Computed values

the Co-Pt-Pd compound CoPtPd5 [R3m] was studied in MACE-MPA-0 (machine-learned potential), where its second-order elastic constant C44 equals 47.93 GPa, its Poisson's ratio (Voigt–Reuss–Hill average) equals 0.346, its longitudinal acoustic velocity (polycrystalline average) equals 4.472 km s⁻¹, its speed of sound (shear waves, polycrystal) equals 2.168 km s⁻¹ and its θD from elastic constants equals 294.7 K.
Within LAK, Mg2Ge [P-62m] is found to have a near-Fermi-level density of states (DOS, window half-width ≈ 0.2 eV) of 0.191 states/eV per atom and a total energy with respect to the Fm-3m structure of 102.6 meV per atom.
Co2B (cobalt boride) [I4/mcm] (uniaxial [110] strain of -0.5%) was studied in PBEsol, where its theoretical Eg equals 0.0 eV. In experiments on unstrained Co2B (I4/mcm), the band gap is 0 eV (a metal, no gap).
MgAgHg2Te4 (magnesium silver mercury telluride) [Ama2] was studied in HSEsol, where its theoretical Eg equals 0.0 eV.
Within r2SCAN, YAlO3 (yttrium aluminum oxide) [R-3c] is found to have an enthalpy of formation of -3.7 eV per atom. Measurements on YAlO3 (perovskite, Pnma) find a formation enthalpy of -1813.4 kJ/mol (298 K).
Within MACE-MPA-0 (machine-learned potential), As2 O1 S1 Ta2 [P-1] (remark: doubtful: it relaxed to a cell whose proportions differ from the given one's by over 8%) is found to have an atomic volume of 17 Å³/atom.
Al3 S1 Se2 [C2/c] was studied in r2SCAN, where its enthalpy of formation equals -0.5 eV per atom.
MgWN2 [P63/mmc] (+1% biaxial strain in the (0001) plane) was studied in PBEsol, where its hole effective mass (harmonic mean over directions) equals 0.355 mₑ, its strain energy equals 3.972 meV per atom and its average in-plane stress (tensile positive) equals 7.167 GPa.
Within PBEsol, As1 K1 Te3 [Immm] is found to have a near-Fermi-level density of states (DOS, window half-width ≈ 0.2 eV) of 0.443 states/eV per atom.
Within PET-OMat-S (machine-learned potential), the Ta-Al-W-Mo compound TaAlW2Mo2 [I4/mmm] is found to have a softest optical mode frequency at q = 0 (negative if unstable) of 72.54 cm⁻¹.
Within PET-MAD-S 1.6 (machine-learned potential), C4 Hf1 Si4 Sn1 [Cm] ((001) in-plane biaxial strain of +1.5%) is found to have an atomic volume of 14 Å³/atom.
Sc2FeZn4Ge2 (scandium iron zinc germanide) [I4/mmm] (using the Sc2FeAl4Ge2 cell parameters) was studied in PBEsol, where its bulk modulus equals 89 GPa.
Within r2SCAN, Cs3KPd2H4 (cesium potassium palladium hydride) [Amm2] is found to have an isotropic shear modulus μ (Hill approximation) of 5.28 GPa, a modulus of elasticity (Hill average) of 14.15 GPa, a Poisson's ratio (Voigt–Reuss–Hill average) of 0.341, a longitudinal acoustic velocity (polycrystalline average) of 2.270 km s⁻¹ and a speed of sound (shear waves, polycrystal) of 1.115 km s⁻¹.
Within r2SCAN, B2 O6 Tl1 Y1 [R-3] is found to have a theoretical direct gap Eg,dir of 3.464 eV.
Be4FeGe (beryllium iron germanide) [F-43m] was studied in AM05, where its atomic volume equals 9 Å³/atom.
C5H10CdN4O4S2 [P212121] (at a pressure of 2 GPa) was studied in CHGNet 0.3.0+D3(BJ) (machine-learned potential), where its atomic volume equals 10 Å³/atom.
Within r2SCAN, TaV5C4 (tantalum vanadium carbide) [P4/m] is found to have a ρ_calc of 8.201 g/cm^3, an average nearest-neighbour interatomic distance of 2.175 Å, a lattice constant a of 5.768 Å, a c-axis lattice parameter of 2.944 Å and a mean bond length between the Ta site and its 4 nearest neighbours of 2.240 Å.
Within AM05, YSc3In2N6 (yttrium scandium indium nitride) [Amm2] ((001) in-plane biaxial strain of -1.2%) (remark: doubtful) is found to have a CBM effective mass of 0.36 mₑ.
the V-Co compound VCo [Pm-3m] was studied in WC, where its magnetic moment equals 0.9 Bohr magnetons per atom.
Ga2 In5 P1 Sb6 [R3m] ((0001) in-plane biaxial strain of -2%) was studied in r2SCAN, where its theoretical Eg equals 0.0 eV.
Within PET-OMat-S (machine-learned potential), Al1 B1 Ga1 Sb3 [Cm] (P1 ordering, 57% unlike pairs) is found to have an enthalpy of formation of 0.1 eV per atom.
HgS (mercury sulfide) [P42/mnm] was studied in PBEsol, where its atomic volume equals 27 Å³/atom. In experiments on HgS (F-43m), the volume is 25.05 Å³/atom (diffraction).
C16H11N3 [P-1] was studied in r2SCAN+D3(BJ), where its theoretical direct gap Eg,dir equals 1.988 eV.
Cu2HgAl2S5 (copper mercury aluminum sulfide) [Cc] was studied in r2SCAN, where its CBM effective mass equals 0.20 mₑ.
Mn2Au5Si [Pbam] was studied in HSE06, where its near-Fermi-level density of states (DOS, window half-width ≈ 0.4 eV) equals 0.277 states/eV per atom, its spin polarization near EF equals -19.99 % and its maximum spin magnetic moment on a single atom equals 4.554 μ_B.
GdLa3O (gadolinium lanthanum oxide) [P4/mmm] was studied in HSE06, where its bulk modulus equals 48 GPa.
Within HSE06, CaNiCl6 [R-3] is found to have an atomic volume of 24 Å³/atom.
Within HSE06, delta-AuSn is found to have an atomic volume of 23 Å³/atom. Experiment gives it a volume of 22.35 Å³/atom (diffraction).
C1 Te2 [Cmce] was studied in r2SCAN+D3(BJ), where its median optical transition energy equals 2.377 eV.
Within HSE06, Rh6CoNiAl8 [I4/mmm] (-1.5% biaxial strain in the (001) plane) is found to have a theoretical Eg of 0.0 eV.
Within PBEsol, Np2Te5 (neptunium telluride) [P42/nmc] (uniaxially strained by +1.5% along [110], zero transverse strain) (remark: doubtful: the k-mesh, or the interpolation on it, may be too coarse) is found to have a maximum spin magnetic moment on a single atom of 3.454 μ_B.
Within PBEsol, SrCu2O3 (strontium copper oxide) [Pmmn] (uniaxial [001] strain of -1%) is found to have a lattice constant a of 3.924 Å, a unit cell dimension b of 11.45 Å, a c-axis lattice parameter of 3.465 Å, a ρ_calc of 5.606 g/cm^3, an average nearest-neighbour interatomic distance of 2.006 Å and a shortest Cu nearest-neighbour distance of 1.884 Å.